According to HSE06@PBE, AlGa3O6 (R-3) has a calculated energy band gap of 5.0 eV. Experiment gives Al0.5Ga1.5O3 (alloy, monoclinic beta, C2/m) a band gap of 5.15 eV (film, XPS energy loss onset).
According to GGA-PBE, GeSi9 (I-4m2) has a calculated energy band gap of 0.5 eV.
At the SCAN level, Mg2PbSeTe2 (Imm2) (+2% uniaxial strain along [010], other dimensions held) shows a calculated energy band gap of 1.5 eV.
According to GW (G0W0@PBE), MgGeN2 (P3m1) (at 12 GPa) has a calculated energy band gap of 1.9 eV. Experimentally, MgGeN2 (Pna21) has a band gap of 4.28 eV (film, optical transmittance).
According to LDA, CoNiSi2As2 (R3m) has a calculated energy band gap of 0.0 eV.
At the HSE06 level, NbO6ScSr2 (P4/mmm) shows a calculated energy band gap of 2.0 eV.
According to WC, sodium bismuth titanate (P4/mmm) has a calculated energy band gap of 1.9 eV. In the lab, Bi0.5Na0.5TiO3 (rhombohedral perovskite, R3c) shows a band gap of 3.3 eV.
At the HSE06@PBE level, Au2KO4Rb (Amm2) (-3% biaxial strain in the (001) plane, other dimensions held) shows a calculated energy band gap of 3.3 eV.
At the PBE0@PBE level, KLiTa2O6 (C2) shows a calculated energy band gap of 6.8 eV.
At the GW (G0W0@PBE) level, Al2As3In (P3m1) shows a calculated energy band gap of 1.4 eV.
At the r²SCAN level, Au3CuSn4 (P2/m) (-3% uniaxial strain along [001], other dimensions held) shows a calculated energy band gap of 0.0 eV.
At the HSE06@PBE level, Ga4SSe3 (P3m1) (+1.8% shear strain between [11-20] and [0001]) shows a calculated energy band gap of 1.6 eV.
According to PBE0, lithium niobate (Amm2) has a calculated energy band gap of 4.6 eV. Experimentally, LiNbO3 (R3c) has a band gap of 3.76 eV (powder, diffuse reflectance).
According to PBEsol+D3(BJ), Al2GaSb3 (Cc) has a calculated energy band gap of 1.0 eV.
According to GGA-PBE, Ga3N2P (P3m1) (-2% biaxial strain in the (0001) plane) has a calculated energy band gap of 0.0 eV.
According to rev-vdW-DF2, SSeTe2W2 (P3m1) (-1.5% biaxial strain in the (0001) plane) has a calculated energy band gap of 0.5 eV.